Relaxed structures from a DFT study of Na on Hf's site in HfO2 (Pca21)

They can include metastable forms and reference structures, such as a clean host or a free molecule. Learned potentials proposed many of the starting structures, and made any amorphous part.

A periodic cell (Hf31NaO64, charge +1), relaxed in r2SCAN with forces of up to 0.29 eV/Å left:
96
Lattice="10.4923 0 0 5.2462 -10.0601 0 5.2462 0 -10.1175" pbc="T T T"
Hf 13.299 -6.122 -10.103
Hf 15.867 -3.834 -10.09
Hf 13.29 -1.157 -10.1
Hf 18.397 -6.158 -9.997
O 14.586 -9.927 -8.898
O 11.862 -0.2 -8.888
O 19.655 -9.972 -8.759
O 11.832 -5.305 -8.815
O 17.104 -5.209 -8.796
O 14.492 -4.891 -8.823
O 9.198 -4.779 -8.834
O 6.705 -0.198 -8.813
O 16.521 -7.823 -8.395
O 8.778 -7.258 -8.386
O 13.814 -7.309 -8.422
O 11.187 -2.912 -8.323
O 5.93 -2.848 -8.29
O 13.826 -2.261 -8.308
O 8.572 -2.147 -8.269
Hf 13.094 -9.068 -7.669
Hf 18.215 -8.932 -7.649
Hf 15.536 -6.236 -7.557
Hf 12.917 -3.865 -7.564
Hf 7.657 -3.791 -7.567
Hf 10.354 -1.228 -7.603
Hf 5.07 -1.138 -7.598
Hf 10.207 -6.051 -7.451
O 11.447 -7.814 -7.244
O 11.737 -0.195 -6.384
O 14.367 -9.903 -6.349
O 9.086 -9.833 -6.286
O 6.396 -5.213 -6.302
O 9.027 -4.828 -6.294
O 14.303 -4.829 -6.3
O 6.497 -0.192 -6.3
O 11.675 -5.187 -6.234
O 12.305 -7.797 -6.008
O 17.623 -7.852 -5.89
O 14.918 -7.244 -5.824
O 7.162 -2.853 -5.761
O 12.398 -2.848 -5.782
O 9.803 -2.175 -5.775
O 4.539 -2.14 -5.779
O 9.724 -7.139 -5.648
Hf 10.589 -8.915 -5.067
Hf 15.936 -8.898 -5.117
Hf 5.42 -3.804 -5.06
Hf 13.285 -1.19 -5.068
Hf 7.988 -6.242 -5.003
Hf 13.315 -6.074 -4.976
Hf 10.656 -3.805 -4.958
Hf 8.045 -1.173 -5.045
O 11.885 -0.171 -3.879
O 9.264 -9.87 -3.783
O 14.533 -9.84 -3.846
O 6.656 -5.171 -3.78
O 9.278 -4.846 -3.763
O 14.528 -4.796 -3.785
O 6.65 -0.161 -3.814
O 11.932 -5.185 -3.722
O 6.025 -7.847 -3.416
O 11.24 -7.837 -3.341
O 13.891 -7.206 -3.275
O 5.962 -2.817 -3.263
O 3.309 -2.175 -3.251
O 8.602 -2.177 -3.293
O 8.556 -7.22 -3.212
O 11.219 -2.855 -3.186
Hf 7.65 -8.967 -2.57
Hf 12.961 -8.895 -2.554
Hf 5.194 -6.187 -2.606
Hf 10.299 -6.216 -2.538
Hf 7.707 -3.807 -2.509
Hf 5.063 -1.171 -2.523
Hf 10.31 -1.128 -2.502
Hf 12.949 -3.846 -2.444
O 14.197 -10.006 -1.375
O 1.357 -0.343 -1.388
O 6.481 -5.105 -1.289
O 6.387 -0.139 -1.288
O 9.058 -9.823 -1.249
O 11.643 -5.236 -1.209
O 3.835 -5.114 -1.231
O 9.073 -4.801 -1.236
O 5.426 -7.301 -0.85
O 6.885 -7.682 -0.847
O 9.694 -7.226 -0.763
O 4.479 -2.243 -0.781
O 12.504 -7.859 -0.745
O 7.131 -2.816 -0.712
O 9.804 -2.17 -0.711
O 1.947 -2.955 -0.626
Na 5.308 -9.187 -0.009
Hf 10.66 -8.881 -0.029
Hf 5.399 -3.872 -0.003
Hf 2.747 -1.162 -0.031

A periodic cell (Hf63NaO128, charge +1, atomic moments summing to 1.7 μB), relaxed in r2SCAN:
192
Lattice="0 10.0601 10.1175 0 10.0601 -10.1175 -10.4923 10.0601 0" pbc="T T T"
O -3.876 14.938 -8.801
O -6.454 15.273 -8.845
O -9.029 19.882 -8.776
O -1.354 10.146 -8.744
O -1.795 12.884 -8.384
O -7.136 17.926 -8.3
Hf -0.166 8.907 -7.593
Hf -2.767 11.192 -7.612
Hf -5.43 13.92 -7.56
Hf -8.039 16.27 -7.58
O -1.394 10.278 -6.274
O -4.051 14.918 -6.299
O -6.666 15.267 -6.312
O -9.252 19.899 -6.275
O -0.706 7.904 -5.769
O -3.325 12.243 -5.791
O -5.949 12.908 -5.775
O -8.558 17.251 -5.755
O -3.337 17.28 -5.761
O -5.954 17.948 -5.761
O -8.561 22.312 -5.781
O -0.729 12.981 -5.665
Hf -5.042 11.236 -5.065
Hf -7.688 13.897 -5.058
Hf -10.313 16.296 -5.086
Hf -10.34 21.295 -5.077
Hf -2.44 8.884 -5.042
Hf -2.482 13.914 -5.009
Hf -5.082 16.272 -5.031
Hf -7.705 18.952 -5.041
O -1.199 5.267 -3.791
O -3.833 9.876 -3.795
O -6.458 10.245 -3.811
O -1.205 10.254 -3.778
O -9.07 14.915 -3.81
O -3.849 14.915 -3.764
O -6.466 15.28 -3.779
O -1.211 15.275 -3.769
O -3.824 19.93 -3.791
O -9.081 19.95 -3.782
O -6.449 20.32 -3.787
O -9.062 24.989 -3.762
O -9.771 17.272 -3.256
O -1.901 17.923 -3.278
O -9.785 22.308 -3.256
O -7.159 22.981 -3.253
O -1.921 7.881 -3.234
O -4.544 12.236 -3.249
O -7.166 12.909 -3.242
O -1.944 12.925 -3.2
O -4.548 17.273 -3.228
O -7.163 17.973 -3.224
Hf -0.079 3.901 -2.686
Hf -8.032 11.132 -2.63
Hf -2.775 6.189 -2.483
Hf -5.409 8.885 -2.53
Hf -0.174 8.888 -2.531
Hf -2.797 11.231 -2.508
Hf -5.433 13.914 -2.518
Hf -0.176 13.914 -2.508
Hf -8.023 16.305 -2.533
Hf -2.791 16.273 -2.512
Hf -5.409 18.969 -2.511
Hf -8.051 21.303 -2.522
O -4.032 9.854 -1.259
O -1.419 10.222 -1.256
O -6.636 10.324 -1.265
O -9.257 14.963 -1.278
O -6.63 15.331 -1.25
O -9.298 19.924 -1.26
O -4.075 19.986 -1.264
O -1.508 20.199 -1.337
O -6.68 20.316 -1.263
O -1.376 4.906 -1.23
O -4.045 14.886 -1.241
O -1.425 15.279 -1.245
O -9.297 24.96 -1.245
O -0.736 7.805 -0.756
O -8.787 12.377 -0.758
O -10.062 12.916 -0.761
O -3.305 7.161 -0.684
O -5.954 7.913 -0.739
O -3.363 12.234 -0.71
O -6.051 12.912 -0.71
O -0.722 12.9 -0.718
O -8.574 17.258 -0.699
O -3.333 17.27 -0.721
O -0.685 17.945 -0.695
O -5.946 17.969 -0.696
O -8.575 22.296 -0.715
O -3.192 22.318 -0.719
O -5.927 22.98 -0.723
O -8.557 27.297 -0.668
Hf -5.121 6.241 0.013
Hf -7.729 8.926 -0.008
Hf -2.46 8.884 0.009
Hf -5.076 11.23 0.002
Hf -2.453 13.916 0.015
Hf -10.325 16.258 0.035
Hf -5.035 16.295 0.007
Hf -7.695 18.954 0.003
Hf -2.439 18.959 0.031
Hf -10.32 21.294 0.007
Hf -5.074 21.298 0.009
Hf -7.7 23.98 0.011
Hf -10.326 26.322 0.036
Hf -2.6 3.912 0.127
Na -10.434 10.986 0.085
Hf -7.609 14.056 0.083
O -1.264 5.262 1.285
O -3.831 9.879 1.259
O -6.437 10.23 1.261
O -1.208 10.24 1.253
O -9.113 14.87 1.304
O -3.839 14.891 1.285
O -1.203 15.24 1.276
O -6.464 15.293 1.282
O -9.078 19.927 1.251
O -3.889 19.922 1.26
O -6.457 20.322 1.254
O -9.067 24.947 1.279
O -4.535 7.223 1.81
O -1.921 7.909 1.82
O -4.554 12.23 1.825
O -7.177 12.894 1.773
O -1.918 12.9 1.821
O -9.794 17.255 1.808
O -4.543 17.253 1.826
O -1.895 17.862 1.808
O -7.173 17.958 1.835
O -9.783 22.284 1.812
O -4.462 22.352 1.763
O -7.138 22.966 1.806
O -9.788 27.304 1.847
O -9.778 12.181 2.425
Hf -5.418 8.879 2.547
Hf -0.171 8.898 2.526
Hf -7.99 11.148 2.536
Hf -2.8 11.229 2.535
Hf -0.164 13.908 2.542
Hf -2.79 16.246 2.547
Hf -5.41 18.949 2.522
Hf -8.035 21.287 2.517
Hf -0.224 3.933 2.636
Hf -2.81 6.255 2.572
Hf -5.418 13.897 2.566
Hf -8.061 16.291 2.573
O -1.438 5.229 3.82
O -4.032 9.88 3.799
O -6.644 10.244 3.812
O -1.401 10.254 3.778
O -9.29 14.936 3.845
O -4.048 14.882 3.831
O -6.663 15.289 3.801
O -1.419 15.267 3.806
O -9.267 19.928 3.756
O -4.008 19.927 3.782
O -6.635 20.309 3.779
O -9.288 24.959 3.801
O -0.701 7.887 4.323
O -5.97 12.91 4.346
O -8.577 17.274 4.348
O -5.93 17.944 4.346
O -8.563 22.29 4.311
O -3.321 12.238 4.351
O -0.696 12.93 4.364
O -3.317 17.255 4.359
Hf -7.672 18.941 5.032
Hf -10.313 21.28 5.024
Hf -2.432 8.894 5.074
Hf -5.06 11.235 5.079
Hf -2.445 13.911 5.08
Hf -7.682 13.985 5.096
Hf -10.332 16.299 5.129
Hf -5.046 16.275 5.083
O -9.075 19.928 6.238
O -1.188 10.255 6.301
O -6.434 15.28 6.328
O -3.798 14.902 6.365
O -9.729 22.289 6.808
O -4.513 12.252 6.868
O -1.827 12.91 6.898
O -9.782 17.28 6.9
O -4.506 17.253 6.904
O -7.147 17.95 6.859
Hf -0.168 8.923 7.646
Hf -2.766 11.22 7.584
Hf -5.412 13.915 7.601
Hf -8.049 16.293 7.631
O -9.121 19.852 8.745
O -4.071 14.921 8.895
O -6.671 15.278 8.862

A periodic cell (Hf63NaO128, charge +1), relaxed in r2SCAN:
192
Lattice="0 10.0601 10.1175 0 10.0601 -10.1175 -10.4923 10.0601 0" pbc="T T T"
O -6.449 15.271 -8.859
O -3.858 14.916 -8.821
O -9.021 19.918 -8.801
O -1.332 10.143 -8.746
O -1.706 12.864 -8.359
O -7.143 17.93 -8.291
Hf -0.167 8.891 -7.592
Hf -2.766 11.186 -7.62
Hf -5.429 13.916 -7.571
Hf -8.042 16.266 -7.583
O -1.402 10.274 -6.275
O -4.05 14.917 -6.309
O -6.671 15.259 -6.323
O -9.242 19.918 -6.291
O -8.688 22.389 -6.009
O -0.704 7.906 -5.766
O -3.33 12.238 -5.8
O -5.949 12.904 -5.794
O -8.567 17.249 -5.764
O -3.347 17.29 -5.786
O -5.957 17.936 -5.765
O -0.754 12.994 -5.637
Hf -5.055 11.231 -5.07
Hf -7.699 13.889 -5.062
Hf -10.324 16.279 -5.072
Hf -10.396 21.262 -5.067
Hf -2.452 8.868 -5.045
Hf -2.497 13.902 -4.999
Hf -5.084 16.264 -5.033
Hf -7.712 18.932 -5.039
O -1.196 5.256 -3.774
O -3.837 9.872 -3.801
O -6.462 10.246 -3.808
O -1.216 10.249 -3.779
O -9.063 14.918 -3.812
O -3.851 14.919 -3.767
O -6.466 15.283 -3.788
O -1.209 15.274 -3.774
O -3.825 19.935 -3.797
O -9.092 19.966 -3.804
O -6.454 20.329 -3.801
O -9.055 25.005 -3.758
O -4.539 12.239 -3.266
O -7.156 12.902 -3.27
O -9.77 17.285 -3.268
O -1.9 17.91 -3.3
O -9.765 22.331 -3.326
O -7.162 22.976 -3.308
O -1.926 7.878 -3.24
O -1.947 12.918 -3.196
O -4.549 17.277 -3.239
O -7.17 17.987 -3.229
Hf -0.045 3.867 -2.617
Hf -8.069 11.157 -2.595
Hf -2.767 6.174 -2.49
Hf -5.418 8.883 -2.542
Hf -0.178 8.877 -2.526
Hf -2.812 11.227 -2.511
Hf -5.444 13.91 -2.53
Hf -0.178 13.914 -2.524
Hf -8.03 16.298 -2.529
Hf -2.799 16.275 -2.513
Hf -5.414 18.97 -2.521
Hf -8.049 21.304 -2.536
O -1.532 20.157 -1.353
O -4.046 9.855 -1.265
O -1.43 10.223 -1.264
O -6.644 10.312 -1.261
O -9.24 15.026 -1.303
O -6.637 15.322 -1.26
O -1.429 15.274 -1.253
O -9.304 19.942 -1.283
O -4.087 19.987 -1.267
O -6.682 20.32 -1.275
O -9.303 24.953 -1.252
O -1.396 4.965 -1.219
O -4.054 14.883 -1.248
O -0.737 7.816 -0.758
O -5.963 7.89 -0.755
O -8.849 12.455 -0.842
O -10.303 12.839 -0.833
O -3.314 7.165 -0.695
O -3.374 12.233 -0.72
O -6.069 12.9 -0.743
O -0.728 12.896 -0.74
O -8.582 17.295 -0.697
O -3.341 17.262 -0.722
O -0.689 17.927 -0.701
O -5.947 17.964 -0.707
O -8.58 22.307 -0.747
O -3.181 22.311 -0.713
O -5.928 22.969 -0.749
O -8.553 27.27 -0.661
Hf -5.112 6.22 -0.013
Hf -7.729 8.901 -0.032
Hf -2.463 8.883 0.001
Na -10.419 10.938 0.003
Hf -5.083 11.238 -0.015
Hf -2.46 13.914 0
Hf -7.682 14.017 0.015
Hf -10.32 16.251 0.007
Hf -5.06 16.278 0.003
Hf -2.444 18.942 0.034
Hf -7.692 18.962 -0.009
Hf -10.327 21.295 -0.006
Hf -5.067 21.298 0.003
Hf -7.702 23.978 0.001
Hf -10.332 26.31 0.029
Hf -2.554 3.895 0.125
O -6.401 10.184 1.246
O -1.204 10.241 1.243
O -9.078 19.928 1.236
O -6.444 20.323 1.248
O -1.276 5.283 1.292
O -3.823 9.877 1.257
O -9.146 14.842 1.301
O -3.856 14.88 1.271
O -1.212 15.236 1.271
O -6.496 15.275 1.274
O -3.88 19.919 1.257
O -9.067 24.944 1.274
O -7.2 12.841 1.71
O -4.537 7.202 1.787
O -1.927 7.914 1.816
O -4.57 12.227 1.817
O -1.924 12.895 1.797
O -9.797 17.247 1.805
O -4.55 17.244 1.822
O -1.899 17.855 1.816
O -7.173 17.961 1.826
O -9.78 22.291 1.785
O -4.434 22.358 1.752
O -7.124 22.956 1.777
O -9.786 27.31 1.831
Hf -0.172 8.898 2.514
Hf -7.881 11.063 2.467
Hf -2.802 11.232 2.527
Hf -5.444 13.9 2.537
Hf -0.169 13.901 2.537
Hf -2.8 16.228 2.536
Hf -8.067 16.296 2.546
Hf -5.41 18.945 2.517
Hf -8.035 21.287 2.501
Hf -2.821 6.26 2.554
Hf -5.392 8.844 2.55
Hf -0.268 4.012 2.668
O -9.545 12.298 2.884
O -9.266 19.926 3.743
O -1.44 5.248 3.822
O -4.037 9.883 3.797
O -6.635 10.223 3.807
O -1.411 10.249 3.765
O -4.068 14.873 3.814
O -6.662 15.307 3.791
O -1.429 15.265 3.81
O -4.007 19.924 3.775
O -6.638 20.312 3.772
O -9.302 24.961 3.796
O -9.286 14.954 3.857
O -0.7 7.894 4.318
O -3.343 12.247 4.342
O -6.049 12.883 4.309
O -0.715 12.912 4.33
O -3.316 17.247 4.347
O -8.57 17.279 4.343
O -5.924 17.954 4.344
O -8.568 22.299 4.266
Hf -7.674 18.952 5.033
Hf -10.308 21.279 5.007
Hf -2.437 8.896 5.065
Hf -5.059 11.244 5.076
Hf -2.434 13.904 5.093
Hf -7.661 14.059 5.102
Hf -10.327 16.326 5.143
Hf -5.037 16.284 5.068
O -9.076 19.938 6.236
O -1.191 10.256 6.289
O -6.439 15.283 6.309
O -3.807 14.903 6.354
O -9.714 22.302 6.734
O -4.515 12.253 6.859
O -1.831 12.906 6.894
O -9.779 17.284 6.904
O -4.511 17.252 6.889
O -7.152 17.945 6.854
Hf -0.18 8.921 7.635
Hf -2.755 11.219 7.583
Hf -5.408 13.909 7.59
Hf -8.048 16.301 7.641
O -9.12 19.795 8.726
O -6.665 15.264 8.843
O -4.06 14.902 8.882

A periodic cell (Hf31NaO64, atomic moments summing to 0.8 μB), relaxed in r2SCAN with forces of up to 0.34 eV/Å left:
96
Lattice="10.4923 0 0 5.2462 -10.0601 0 5.2462 0 -10.1175" pbc="T T T"
Na 10.578 -9.151 -10.064
Hf 13.299 -6.103 -10.1
Hf 10.646 -3.851 -10.113
Hf 15.881 -3.817 -10.087
Hf 13.283 -1.144 -10.102
Hf 18.395 -6.145 -10.011
O 14.544 -9.892 -8.888
O 11.841 -0.198 -8.885
O 19.634 -9.967 -8.764
O 11.85 -5.271 -8.828
O 17.106 -5.203 -8.805
O 14.5 -4.866 -8.836
O 9.222 -4.802 -8.847
O 6.705 -0.243 -8.779
O 16.483 -7.841 -8.368
O 13.79 -7.253 -8.369
O 8.674 -7.229 -8.38
O 5.936 -2.857 -8.279
O 11.191 -2.887 -8.318
O 13.826 -2.251 -8.307
O 8.585 -2.172 -8.294
O 11.192 -7.951 -7.704
Hf 12.99 -8.982 -7.601
Hf 18.21 -8.931 -7.641
Hf 15.534 -6.225 -7.563
Hf 12.921 -3.856 -7.561
Hf 7.679 -3.81 -7.559
Hf 10.32 -1.196 -7.612
Hf 5.068 -1.136 -7.603
Hf 10.259 -6.124 -7.503
O 11.73 -0.201 -6.379
O 14.353 -9.893 -6.347
O 9.094 -9.842 -6.29
O 6.414 -5.213 -6.312
O 11.686 -5.213 -6.261
O 9.043 -4.843 -6.302
O 14.302 -4.844 -6.307
O 6.477 -0.213 -6.281
O 7.167 -7.87 -5.865
O 12.433 -7.89 -5.757
O 14.994 -7.215 -5.802
O 7.171 -2.86 -5.755
O 12.402 -2.859 -5.771
O 4.536 -2.16 -5.782
O 9.798 -2.178 -5.782
O 9.771 -7.147 -5.674
Hf 10.641 -8.887 -5.069
Hf 15.935 -8.899 -5.115
Hf 5.415 -3.822 -5.063
Hf 13.298 -1.185 -5.069
Hf 8.014 -6.232 -5.026
Hf 13.3 -6.148 -4.996
Hf 10.656 -3.828 -4.993
Hf 8.049 -1.167 -5.047
O 11.894 -0.179 -3.876
O 9.27 -9.871 -3.787
O 14.545 -9.846 -3.84
O 6.666 -5.181 -3.793
O 9.281 -4.84 -3.77
O 14.536 -4.799 -3.782
O 6.661 -0.173 -3.794
O 11.926 -5.207 -3.738
O 6.02 -7.861 -3.402
O 11.207 -7.866 -3.258
O 5.959 -2.819 -3.266
O 8.604 -2.169 -3.281
O 8.559 -7.209 -3.223
O 13.895 -7.202 -3.231
O 11.216 -2.861 -3.2
O 3.315 -2.175 -3.249
Hf 7.656 -8.959 -2.582
Hf 5.198 -6.183 -2.611
Hf 12.961 -8.889 -2.542
Hf 10.293 -6.213 -2.53
Hf 12.949 -3.855 -2.469
Hf 7.703 -3.804 -2.518
Hf 5.069 -1.159 -2.528
Hf 10.32 -1.125 -2.496
O 14.205 -9.996 -1.367
O 1.359 -0.319 -1.377
O 9.063 -9.814 -1.254
O 6.475 -5.089 -1.295
O 6.393 -0.143 -1.274
O 11.642 -5.228 -1.217
O 3.836 -5.096 -1.239
O 9.074 -4.793 -1.245
O 6.896 -7.661 -0.855
O 5.442 -7.294 -0.848
O 4.492 -2.22 -0.772
O 12.498 -7.861 -0.722
O 9.685 -7.215 -0.733
O 7.142 -2.811 -0.716
O 9.809 -2.157 -0.704
O 1.953 -2.942 -0.644
Hf 10.645 -8.884 -0.017
Hf 2.749 -1.144 -0.018

A periodic cell (Hf31NaO64, charge +1), relaxed in HSE06 with forces of up to 0.11 eV/Å left:
96
Lattice="10.4923 0 0 5.2462 -10.0601 0 5.2462 0 -10.1175" pbc="T T T"
Hf 13.295 -6.125 -10.109
Hf 15.865 -3.836 -10.092
Hf 13.289 -1.157 -10.105
Hf 18.392 -6.158 -9.998
O 14.581 -9.929 -8.901
O 11.857 -0.202 -8.885
O 19.653 -9.967 -8.764
O 11.824 -5.31 -8.816
O 17.095 -5.212 -8.797
O 14.484 -4.89 -8.823
O 9.193 -4.782 -8.835
O 6.698 -0.195 -8.812
O 16.519 -7.829 -8.394
O 8.782 -7.258 -8.393
O 13.81 -7.306 -8.427
O 5.928 -2.855 -8.285
O 11.184 -2.92 -8.321
O 13.826 -2.251 -8.308
O 8.571 -2.141 -8.266
Hf 13.1 -9.067 -7.666
Hf 18.216 -8.928 -7.65
Hf 15.537 -6.238 -7.557
Hf 12.921 -3.865 -7.569
Hf 7.658 -3.794 -7.568
Hf 10.358 -1.227 -7.603
Hf 5.074 -1.136 -7.601
Hf 10.214 -6.053 -7.458
O 11.46 -7.812 -7.217
O 11.747 -0.197 -6.379
O 14.377 -9.903 -6.35
O 9.094 -9.832 -6.289
O 6.405 -5.214 -6.304
O 9.038 -4.824 -6.295
O 14.312 -4.828 -6.3
O 6.507 -0.192 -6.299
O 11.687 -5.187 -6.236
O 12.283 -7.79 -6.026
O 17.621 -7.854 -5.891
O 14.911 -7.243 -5.826
O 7.164 -2.861 -5.757
O 12.4 -2.853 -5.78
O 9.804 -2.168 -5.772
O 4.54 -2.133 -5.777
O 9.724 -7.133 -5.648
Hf 10.589 -8.916 -5.068
Hf 15.931 -8.896 -5.12
Hf 5.417 -3.806 -5.061
Hf 13.282 -1.187 -5.069
Hf 7.983 -6.237 -5.007
Hf 13.313 -6.08 -4.979
Hf 10.653 -3.807 -4.963
Hf 8.043 -1.17 -5.047
O 11.872 -0.173 -3.873
O 9.252 -9.867 -3.784
O 14.522 -9.837 -3.847
O 6.645 -5.17 -3.782
O 9.267 -4.843 -3.766
O 14.517 -4.796 -3.784
O 6.635 -0.165 -3.814
O 11.921 -5.187 -3.725
O 6.023 -7.852 -3.414
O 11.241 -7.84 -3.34
O 13.889 -7.202 -3.269
O 5.96 -2.824 -3.262
O 3.308 -2.171 -3.251
O 8.601 -2.169 -3.289
O 8.551 -7.21 -3.209
O 11.219 -2.863 -3.183
Hf 7.649 -8.964 -2.567
Hf 12.963 -8.9 -2.556
Hf 5.192 -6.19 -2.607
Hf 10.299 -6.216 -2.539
Hf 7.709 -3.805 -2.512
Hf 5.064 -1.17 -2.524
Hf 10.312 -1.127 -2.503
Hf 12.952 -3.849 -2.445
O 14.209 -10 -1.372
O 1.362 -0.339 -1.383
O 9.068 -9.824 -1.25
O 6.49 -5.111 -1.29
O 6.4 -0.141 -1.287
O 11.652 -5.237 -1.213
O 3.845 -5.111 -1.228
O 9.082 -4.801 -1.24
O 6.862 -7.682 -0.84
O 5.454 -7.305 -0.843
O 9.698 -7.223 -0.763
O 4.481 -2.238 -0.78
O 12.507 -7.867 -0.741
O 7.131 -2.824 -0.711
O 9.806 -2.165 -0.709
O 1.951 -2.963 -0.62
Na 5.305 -9.179 0
Hf 10.661 -8.882 -0.03
Hf 5.397 -3.874 -0.006
Hf 2.749 -1.166 -0.03

A periodic cell (Hf31NaO64, net moment 1 μB), relaxed in HSE06 with forces of up to 0.37 eV/Å left:
96
Lattice="10.4923 0 0 5.2462 -10.0601 0 5.2462 0 -10.1175" pbc="T T T"
Na 10.574 -9.153 -10.069
Hf 13.296 -6.11 -10.1
Hf 10.647 -3.855 -10.116
Hf 15.881 -3.819 -10.092
Hf 13.285 -1.145 -10.105
Hf 18.395 -6.147 -10.011
O 14.544 -9.888 -8.88
O 11.841 -0.199 -8.883
O 19.637 -9.958 -8.769
O 11.842 -5.275 -8.825
O 17.098 -5.208 -8.806
O 14.492 -4.863 -8.834
O 9.213 -4.795 -8.841
O 6.703 -0.233 -8.786
O 16.486 -7.843 -8.368
O 13.791 -7.257 -8.38
O 8.686 -7.226 -8.387
O 5.932 -2.859 -8.28
O 11.189 -2.895 -8.319
O 8.584 -2.165 -8.285
O 13.829 -2.245 -8.31
O 11.189 -7.957 -7.671
Hf 13.004 -8.986 -7.595
Hf 18.214 -8.923 -7.64
Hf 15.532 -6.228 -7.563
Hf 12.923 -3.854 -7.561
Hf 7.671 -3.805 -7.561
Hf 10.331 -1.2 -7.608
Hf 5.072 -1.128 -7.604
Hf 10.25 -6.105 -7.501
O 11.744 -0.202 -6.376
O 14.365 -9.894 -6.345
O 9.104 -9.835 -6.291
O 6.418 -5.216 -6.311
O 11.686 -5.202 -6.261
O 9.048 -4.835 -6.303
O 14.304 -4.848 -6.305
O 6.493 -0.227 -6.285
O 7.163 -7.87 -5.864
O 12.415 -7.881 -5.803
O 14.994 -7.218 -5.805
O 7.171 -2.867 -5.752
O 12.406 -2.857 -5.768
O 4.539 -2.155 -5.786
O 9.803 -2.175 -5.779
O 9.762 -7.135 -5.675
Hf 10.655 -8.879 -5.087
Hf 15.936 -8.901 -5.115
Hf 5.409 -3.824 -5.064
Hf 13.302 -1.18 -5.072
Hf 8.008 -6.231 -5.024
Hf 13.289 -6.166 -5.007
Hf 10.659 -3.824 -4.987
Hf 8.049 -1.17 -5.047
O 11.886 -0.183 -3.869
O 9.265 -9.861 -3.79
O 14.533 -9.842 -3.841
O 6.654 -5.182 -3.791
O 9.271 -4.837 -3.771
O 14.524 -4.804 -3.784
O 6.65 -0.177 -3.797
O 11.917 -5.212 -3.74
O 6.018 -7.862 -3.398
O 11.206 -7.868 -3.264
O 5.955 -2.825 -3.264
O 3.313 -2.173 -3.251
O 8.603 -2.168 -3.28
O 8.552 -7.206 -3.219
O 13.89 -7.202 -3.231
O 11.215 -2.866 -3.194
Hf 7.657 -8.96 -2.578
Hf 5.188 -6.186 -2.61
Hf 12.959 -8.892 -2.546
Hf 10.291 -6.213 -2.534
Hf 12.952 -3.859 -2.471
Hf 7.703 -3.806 -2.52
Hf 5.066 -1.159 -2.53
Hf 10.318 -1.124 -2.499
O 14.213 -9.99 -1.365
O 1.362 -0.321 -1.373
O 6.483 -5.099 -1.292
O 6.402 -0.146 -1.274
O 9.072 -9.812 -1.249
O 11.65 -5.232 -1.22
O 3.843 -5.091 -1.233
O 9.081 -4.793 -1.243
O 6.877 -7.669 -0.844
O 5.449 -7.295 -0.833
O 4.495 -2.218 -0.771
O 12.503 -7.865 -0.722
O 9.693 -7.212 -0.737
O 7.142 -2.817 -0.716
O 9.812 -2.154 -0.704
O 1.96 -2.948 -0.638
Hf 10.651 -8.882 -0.017
Hf 2.754 -1.146 -0.014

A periodic cell (Hf31NaO64, charge +1), relaxed in DD-RSH-CAM with forces of up to 0.10 eV/Å left:
96
Lattice="10.4923 0 0 5.2462 -10.0601 0 5.2462 0 -10.1175" pbc="T T T"
Hf 13.295 -6.127 -10.099
Hf 10.642 -3.87 -10.115
Hf 15.863 -3.833 -10.084
Hf 13.286 -1.161 -10.095
Hf 18.385 -6.157 -9.991
O 14.584 -9.93 -8.891
O 11.861 -0.19 -8.884
O 19.654 -9.975 -8.757
O 11.831 -5.297 -8.812
O 17.1 -5.198 -8.794
O 14.493 -4.899 -8.82
O 9.2 -4.788 -8.831
O 6.705 -0.189 -8.805
O 16.527 -7.814 -8.407
O 8.776 -7.259 -8.397
O 13.817 -7.315 -8.437
O 11.194 -2.905 -8.332
O 5.938 -2.841 -8.297
O 13.836 -2.266 -8.324
O 8.58 -2.152 -8.28
Hf 13.101 -9.062 -7.658
Hf 18.216 -8.923 -7.643
Hf 12.919 -3.862 -7.561
Hf 7.66 -3.79 -7.563
Hf 10.356 -1.228 -7.595
Hf 5.073 -1.138 -7.593
Hf 15.541 -6.239 -7.549
Hf 10.208 -6.057 -7.448
O 11.477 -7.797 -7.217
O 11.736 -0.186 -6.377
O 14.366 -9.913 -6.343
O 9.086 -9.84 -6.282
O 6.391 -5.201 -6.301
O 9.024 -4.838 -6.293
O 14.298 -4.841 -6.297
O 6.495 -0.182 -6.295
O 11.673 -5.176 -6.231
O 12.273 -7.785 -6.024
O 17.609 -7.842 -5.903
O 14.904 -7.254 -5.837
O 7.152 -2.847 -5.77
O 12.389 -2.839 -5.792
O 9.791 -2.182 -5.785
O 4.528 -2.147 -5.791
O 9.71 -7.149 -5.668
Hf 10.587 -8.915 -5.062
Hf 15.93 -8.893 -5.11
Hf 5.415 -3.803 -5.054
Hf 13.282 -1.19 -5.062
Hf 7.983 -6.245 -4.999
Hf 13.312 -6.086 -4.97
Hf 10.653 -3.803 -4.954
Hf 8.041 -1.173 -5.038
O 11.886 -0.16 -3.872
O 9.263 -9.878 -3.777
O 14.533 -9.85 -3.84
O 6.654 -5.166 -3.775
O 9.279 -4.854 -3.764
O 14.528 -4.811 -3.784
O 6.645 -0.157 -3.81
O 11.933 -5.177 -3.72
O 6.039 -7.838 -3.427
O 11.252 -7.827 -3.354
O 13.902 -7.214 -3.275
O 5.969 -2.814 -3.273
O 3.32 -2.184 -3.263
O 8.611 -2.186 -3.302
O 8.568 -7.225 -3.225
O 11.23 -2.849 -3.195
Hf 7.654 -8.963 -2.562
Hf 5.199 -6.189 -2.603
Hf 12.961 -8.898 -2.549
Hf 10.301 -6.22 -2.532
Hf 7.709 -3.804 -2.504
Hf 5.065 -1.175 -2.512
Hf 10.31 -1.133 -2.495
Hf 12.953 -3.846 -2.438
O 14.197 -10.012 -1.369
O 1.356 -0.333 -1.382
O 6.478 -5.101 -1.286
O 6.389 -0.126 -1.286
O 9.061 -9.838 -1.244
O 11.643 -5.226 -1.209
O 3.836 -5.119 -1.226
O 9.072 -4.811 -1.235
O 6.884 -7.678 -0.86
O 5.484 -7.323 -0.856
O 12.498 -7.853 -0.754
O 9.694 -7.231 -0.773
O 4.471 -2.249 -0.788
O 7.119 -2.809 -0.727
O 9.793 -2.176 -0.722
O 1.937 -2.95 -0.632
Na 5.305 -9.184 0
Hf 10.655 -8.878 -0.021
Hf 2.744 -1.168 -0.024
